Simulation summary

GGA-PBE run on HgTiO2Cl2, nanosheet (remark: doubtful) finished: valence band maximum below the vacuum level = 7.7 eV
GGA-PBEsol run on Si2CGe (P3m1), substitutional B on the C site (BC), 1/9 substitution finished: DOS within ~0.4 eV of EF = 0.187 states/eV per atom
GGA-PBE run on MoW2O9 (Cmmm) finished: θD from the mean sound velocity = 594.2 K
GGA-PBEsol run on CaTaO3 (R-3m) finished: unit-cell parameter a = 5.634 Å, unit-cell edge length c = 6.917 Å, theoretical density = 7.049 g/cm3, average nearest-neighbor distance = 2.158 Å, avg. distance from Ca to its 12 NNs = 2.819 Å
GGA-PBE run on B2AlN3 (100) (I-4m2), 4.1 Å thick finished: average nearest-neighbor distance = 1.588 Å, separation of the film's two opposite outermost atomic planes = 2.848 Å, shortest interatomic distance = 1.519 Å
DFT-LDA run on Mo-Ni compound MoNi3 (Pmmn), (100) surface plane, 4.1 Å thick finished: work function φ = 5.3 eV
GGA-PBE run on TaWCN (Cm) finished: avg. distance from N to its 6 NNs = 2.227 Å, avg. distance from C to its 6 NNs = 2.225 Å
GGA-PBEsol run on TiSi2, (001) film, about 11 Å thick finished: DOS within ~0.2 eV of EF = 0.586 states/eV per atom
GGA-PBEsol run on L12 Pd3Pt finished: unit-cell parameter a = 3.881 Å
GGA-PBEsol run on MgCdSSe (P3m1), (11-20) surface, 4.2 Å film finished: surface formation energy = 0.4 J m-2
GGA-PBEsol run on Hf2SnSiO8 (I-4m2), substitutional Ge on the Si site (GeSi), 1/4 substitution finished: unit-cell parameter a = 6.707 Å, unit-cell edge length c = 6.405 Å, average distance from the dopant site to its 4 nearest neighbors = 1.763 Å, volume change per atom = 0.766 %
r2SCAN meta-GGA run on body-centered cubic elemental sodium finished: average volume per atom = 37 A^3/atom; vs measured: volume 37.98 Å³/atom (78 K, diffraction)